1. orthorhombic Au$_2$Ti$_3$Zr$_3$ (Pmm2), neutral antisite Ti on the Zr sublattice (site 1 of 2), 32-atom simulation cell, with respect to the elemental phases: HSE (remark: doubtful: it includes the strain energy of another functional's geometry) ΔE$_f$ 0.11 eV
2. D024 Pd$_3$Ti (P6$_3$/mmc), Pt-for-Ti substitution (site 1 of 2), site fraction 1/12: GGA-PBEsol DOS within ~0.4 eV of E$_F$ 0.422 states/eV per atom
3. tetragonal AlInCu$_2$Se$_4$(100) surface (I-42m), 8.5 Å thick film: GGA-PBEsol E$_{vac}$ − E$_{CBM}$ 4.26 eV
4. monoclinic TiCu$_2$Se$_3$ (Cm): HSE calculated band gap E$_g$ 1.24 eV
5. monoclinic Ga$_3$AuRh(110) surface (C2/m), 13.1 Å thick film: r²SCAN+D3(BJ) DOS within ~0.2 eV of E$_F$ 0.322 states/eV per atom
6. In$_2$Hf, (001)-cut slab, thickness ≈ 13 Å: r²SCAN E$_{vac}$ − E$_F$ 3.91 eV
7. rhombohedral YCaSeS (R3m): MACE-MPA-0 (machine-learned potential) (remark: without LO-TO splitting) maximum zone-center phonon frequency (no LO-TO splitting) 242 cm⁻¹
8. Au (C2/m), (100) surface, 8.9 Å film: GGA-PBEsol nearest-neighbor distance averaged over all atoms 2.804 Å, film thickness measured between the outermost atomic centers 7.146 Å, shortest nearest-neighbor distance 2.794 Å
9. cubic SnRhZrLi (F-43m), neutral Sn vacancy defect, 32-atom simulation cell, with respect to the elemental phases: SevenNet-l3i5 (machine-learned potential) ΔE$_f$ 2.38 eV
10. ZrCrGe (P-62m): PET-OMat-S (machine-learned potential) lowest optical-branch frequency at the BZ center (negative for an imaginary mode) 122.4 cm⁻¹
11. rhombohedral CdCl$_2$ (cadmium dichloride) (R-3m): PET-MAD-S 1.6+D3(BJ) (machine-learned potential) cell volume per atom 24.7 Å3/atom; vs measured: volume 24.94 Å³/atom (diffraction)
12. monoclinic Bi$_4$AuPd(010) surface (P2$_1$/c), 13.6 Å thick film: r²SCAN+SOC (remark: doubtful: it includes the strain energy of another functional's geometry) surface energy γ 0.38 J/m2
13. monoclinic MgBrAt (C2/m): LDA electron effective mass m* 0.19 m0
14. tetragonal InLaMg$_2$Si(100) surface (I4mm), 6.6 Å thick film: GGA-PBEsol E$_{vac}$ − E$_F$ 3.73 eV
15. rhombohedral NiPd$_2$Co$_2$(11-20) surface (R3m), 7.8 Å thick film: HSE12s (remark: doubtful: the run may have ended in a false, metastable or unconverged electronic or spin state) DOS within ~0.2 eV of E$_F$ 0.256 states/eV per atom, spin polarization around the Fermi energy 0.11 %, largest atomic spin magnetic moment 2.463 μ_B
16. trigonal Cd$_2$NaCsSb$_2$(11-20) surface (P-3m1), 12.1 Å thick film: GGA-PBEsol E$_{vac}$ − E$_{CBM}$ 3.30 eV
17. high-pressure clinoenstatite (magnesium metasilicate), Sb-for-Si substitution, 25% Sb doping: DD-RSH-CAM calculated HOMO-LUMO energy gap ΔE$_{HL}$ 3.482 eV, M$_{tot}$ per cell 1 μ_B, largest atomic spin magnetic moment 0.321 μ_B
18. In$_2$ZnPdPt$_2$Hf$_3$, (010)-cut slab, ~13 Å slab cut parallel to {10-10} of the hexagonal parent structure, with Cd occupying the outermost In sites: HSE calculated band gap E$_g$ 0.00 eV
19. tetragonal Ag$_3$Au$_{12}$Pd (P4/mmm): rMGGAC DOS within ~0.4 eV of E$_F$ 0.289 states/eV per atom
20. RbNaHg2Br6 (R-3), (11-20) surface, 10.7 Å film: HSE (remark: doubtful: it includes the strain energy of another functional's geometry) surface energy γ 0.02 J/m2
21. β-TaNO, Ge-for-Ta substitution, site fraction 1/8: r²SCAN a-axis length 4.978 Å, b-axis lattice constant 5.005 Å, lattice constant c 5.196 Å, average bond length at the dopant site (7 nearest neighbors) 2.078 Å, relative change in volume per atom -0.576 %
22. orthorhombic CdSr$_2$O$_3$(100) surface (Immm), 10.6 Å thick film: OFR2 calculated lowest direct band-gap energy E$_{dir}$ 0.854 eV
23. tetragonal MnCr$_2$V (I4/mmm), Ni-for-Mn substitution, site fraction 1/8: r²SCAN+rVV10 (remark: doubtful: the cells may be in different spin or electronic states, so their differences needn't come from the stated change) ΔE$_{sub}$ -5.13 eV
24. NbPt6Sn (P4/mmm), neutral Pt-on-Sn antisite, 32-atom cell: r²SCAN+D3(BJ)-ATM DOS within ~0.4 eV of E$_F$ 0.508 states/eV per atom
25. tetragonal ScB$_4$ (P4/mbm): r²SCAN a-axis length 6.933 Å, lattice constant c 3.904 Å
26. orthorhombic AuAsTe (Pca2$_1$), neutral Te vacancy defect, 24-atom simulation cell, with respect to the elemental phases: r²SCAN+D3(BJ) ΔE$_f$ 2.43 eV
27. monoclinic V$_2$TiSe$_6$ (C2/m): rVV10 a-axis length 16.18 Å, b-axis lattice constant 3.459 Å, lattice constant c 7.476 Å, calculated density 5.246 g/cm3, nearest-neighbor distance averaged over all atoms 2.517 Å, β (conventional cell) 109.3 degrees
28. cubic WSTe(001) surface (F-43m), 5.1 Å thick film: HSE12s (remark: doubtful: it includes the strain energy of another functional's geometry) surface energy γ 0.41 J/m2
29. monoclinic IrBa$_6$O$_2$(010) surface (C2/m), 6.5 Å thick film: r²SCAN surface energy γ 0.38 J/m2
30. monoclinic In$_2$B$_5$N$_7$ (Cm), Ga-for-B substitution (site 4 of 5), site fraction 1/15: PBE0-1/3 calculated widest band gap in the vicinity of the Fermi level 3.170 eV, calculated HOMO-LUMO energy gap ΔE$_{HL}$ 3.170 eV
31. Ga6P2AsSb3 (P1), neutral P vacancy (site 2 of 2), 24-atom cell, from the pure elements: HSE (remark: doubtful: it includes the strain energy of another functional's geometry) ΔE$_f$ 3.15 eV
32. orthorhombic Ni$_3$Fr$_2$S$_4$(110) surface (Fmmm), 5.1 Å thick film: GGA-PBEsol largest atomic spin magnetic moment 0.583 μ_B